Calculated properties

[PBEsol] MoTiN2 (space group R3m): elastic constant C44 = 17.95 GPa, Drude plasma energy (mean over directions) = 2.281 eV, Drude plasma energy (in the basal plane) = 2.500 eV, resistivity times mean free path, ρλ (mean over directions) = 28.96 10⁻¹⁶ Ω m², resistivity times mean free path, ρλ (in the basal plane) = 25.03 10⁻¹⁶ Ω m²
[r2SCAN] TiW2 (space group P-3m1): volume = 16 Å³/atom
[PBEsol] HgNa2O2 (space group I4/mmm), -3% (001) biaxial strain: elastic constant C33 = 172.0 GPa, elastic constant C44 = 13.26 GPa, energy relative to the unstrained cell = 8.731 meV/atom, mean in-plane stress, positive in tension = -3.186 GPa, Poisson's ratio (Hill average) = 0.308, longitudinal speed of sound in a polycrystal = 3.865 km/s
[PET-OMAD-S (machine-learned potential)] Ir2CuAl (space group P4/mmm) (remark: without LO-TO splitting): highest zone-center phonon frequency = 317 cm-1
[PBEsol] SbAl (space group Pmmn): volume = 23 Å³/atom; vs measured: SbAl (F-43m): volume 28.86 Å³/atom (diffraction)
[PBEsol] MgYGe (space group P63/mmc): formation energy = -0.6 eV/atom
[r2SCAN] zinc-blende hafnium monocarbide: volume = 16 Å³/atom
[PBEsol] fcc aluminium, +1% (110) biaxial strain (remark: doubtful: the k-mesh, or the interpolation on it, may be too coarse): phonon-limited resistivity at 300 K = 2 μΩ cm; vs measured: unstrained Al (Fm-3m): resistivity 2.65 μΩ cm (293 K)
[r2SCAN] ordered Ge0.25Si0.75 (space group Fmm2), -1% [100] uniaxial strain: longest distance from Ge to its first shell of neighbours = 2.428 Å, mean transverse strain = 0.215 %
[PET-OMAD-S (machine-learned potential)] Heusler AlFe2V: shear modulus (Hill average) = 129.6 GPa, Young's modulus (Hill average) = 325.7 GPa, elastic constant C11 = 394.2 GPa, elastic constant C12 = 136.9 GPa, elastic constant C44 = 130.3 GPa, Poisson's ratio (Hill average) = 0.256
[r2SCAN] Hf2Al (space group I4/mcm), on the lattice of Hf2Ni: density of states within about 0.2 eV of the Fermi level = 0.769 states/eV per atom
[PBEsol] InAl3P4 (space group R3m), on the lattice of InAl3As4: mean distance to the nearest neighbour = 2.468 Å, mean distance from the P site to its 4 nearest neighbours = 2.505 Å